Simulation summary

formula & symmetry & system & theory & remark & result & expt. \\
\hline
Al8 W1 & #139 & (001) plane strained biaxially by -1% & EAM (force field) & doubtful: it relaxed to a cell whose proportions differ from the given one's by over 8% & volume 16.5 Å³/atom & - \\
Cu1 Ge1 P3 Si1 & #8 & - & PET-OMat-S (machine-learned potential) & - & volume 18.9 Å³/atom & - \\
As2 O2 S1 & #5 & (001) in-plane biaxial strain of +4.5%, no out-of-plane cell relaxation & DFT-LDA & - & calculated smallest direct gap 2.684 eV & - \\
Cd1 Se4 Te1 Zn4 & #160 & (0001) plane strained biaxially by -1% & PET-OMat-S (machine-learned potential) & - & volume 25.6 Å³/atom & - \\
Ta2CoAl4 & Cm & - & DFT (r2SCAN) & - & magnetic moment 0.22 μB/atom & - \\
Be6 Cd2 S5 Te3 & #156 & - & hybrid DFT (HSE06) & - & calculated band gap 0.61 eV & - \\
Au3 Cu1 Re1 & #15 & (100) plane strained biaxially by -3% & DFT (PBEsol) & doubtful: the cells may differ in a second way, such as a distortion that only some of them made, so their differences needn't come from the stated change & magnetic moment 0.21 μB/atom & - \\
Hf1 N5 Ti4 & #139 & - & rev-vdW-DF2 & - & calculated band gap 0.00 eV & - \\
ZnV2O4 & R3m & spins alternating (11-20) planes & hybrid DFT (HSE06) & - & largest spin moment on one atom 1.741 μB & ZnV2O4 (Fd-3m): ordered moment = 0.65 μB (for V, in the slightly tetragonal phase below 51 K, at 1.8 K, by neutron diffraction, on a powder) \\
Al2 Cd3 Sr1 & #191 & - & r2SCAN+SOC & - & volume 23.5 Å³/atom & - \\
C$_{14}$H$_{14}$N$_4$O$_4$ & #2 & (001) plane strained biaxially by +1.5% & r2SCAN+D3(BJ) & - & volume 9.2 Å³/atom & unstrained C14H14N4O4 (P-1): volume = 9.93 Å³/atom (298 K, diffraction) \\
In1 Pd6 V1 & #123 & P = 5 GPa & r2SCAN+D3(BJ) & - & volume 14.6 Å³/atom & - \\
Au6 Co1 Pd1 & #139 & - & WC & - & density of states within about 0.2 eV of the Fermi level 0.792 states/eV per atom; spin polarisation near the Fermi level -59.72 %; largest spin moment on one atom 1.889 μB & - \\
Ba1 Si2 & #191 & - & RPA@r2SCAN & - & formation energy -0.34 eV/atom & Ba1 Si2 (Pnma): formation enthalpy = -140 kJ/mol (powder, Knudsen effusion vapour pressures) \\
S2 Se4 Ta1 Ti2 & #8 & - & r2SCAN+D3(BJ) & - & density of states within about 0.2 eV of the Fermi level 0.424 states/eV per atom & - \\
CO2 & C2/c & at 6 GPa & r2SCAN+D3(BJ) & - & electron effective mass 0.69 m_e & - \\